First-principles data

* ScSi2 (I41/amd): r2SCAN mean atomic volume 17.3 Å³ per atom [lab value: ScSi2 (P6/mmm): volume = 15.02 Å³/atom (diffraction)]
* C3N4Ti5Zr2 (R3m, #160), -1.2% isotropic strain within the (0001) plane: r2SCAN ε_⊥ (normal to the (0001) plane) 0.733 %
* HfO16Ti7 (P1, #1), uniaxial strain ∥ [001]: +1%: PBEsol effective mass of electrons 1.75 m₀
* GaNi3 (Fm-3m, #225): LAK D(E) averaged from about 0.2 eV below to about 0.2 eV above E_F 0.810 states/eV per atom, average Fermi velocity 2.944 10⁵ m/s
* Cd5Se4Te (R3m, #160), +1% (11-20) biaxial strain, out-of-plane dimension fixed: HSE06 calculated energy gap 0.82 eV [lab value: CdSe0.8Te0.2 (alloy, P63mc): band gap = 1.56 eV (film, optical absorption)]
* CoF3K (P4/mmm, #123), uniaxial strain ∥ [001]: +1.5%: HSE06 largest single-site spin moment (m_max) 2.777 Bohr magnetons [lab value: unstrained CoF3K (P4/mmm): ordered moment = 3.33 μB (powder, for Co, neutron diffraction)]
* MgAgZn2Te4 (Ama2): vdW-DF-cx D(E) averaged from about 0.4 eV below to about 0.4 eV above E_F 0.402 states/eV per atom
* S2Se3Sn5 (I4/mmm, #139): LDA (remark: doubtful: it includes the strain energy of another functional's geometry) formation energy per atom -0.52 eV atom⁻¹
* Fe3CoNi8 (C2/m): r2SCAN calculated energy gap 0.00 eV
* KIrS2 (P-3m1): HISS lowest zone-centre optic mode frequency (negative when imaginary) 102.0 cm⁻¹
* Ba2Ni3P8Pt (P-4m2, #115): HLE17 calculated energy gap 0.00 eV
* Ga4Al4Te3SeS4 (P3m1), -4.5% uniaxial strain along [11-20]: HSE06+D3 effective mass of electrons 0.54 m₀
* In2Ga2PSb3 (P3m1), on the lattice of In2Ga2AsSb3: r2SCAN elastic stiffness constant C44 22.60 GPa, isotropic Poisson ratio (VRH) 0.261, longitudinal acoustic velocity (polycrystalline average) 3.888 km/s, polycrystalline shear wave velocity 2.210 km/s, elastic Debye temperature θ_D 234.1 K
* Al3FeSc4 (P4/mmm, #123), +1.6% isotropic strain within the (001) plane: r2SCAN a-axis length 3.290 angstrom, cell parameter along the c axis 13.59 angstrom, D_calc 3.576 g/cm³, nearest-neighbor distance averaged over all atoms 2.858 angstrom, shortest Al–X distance (X in the first shell) 2.915 angstrom, d_max from Al to its first coordination shell 3.589 angstrom
* CoFeNiV (Pmmm, #47): MACE-MPA-0 (machine-learned potential) lowest zone-centre optic mode frequency (negative when imaginary) 151.8 cm⁻¹
* FePt3 (I4/mmm), -1.5% biaxial strain in the (001) plane: PBEsol ε_⊥ (normal to the (001) plane) 1.838 %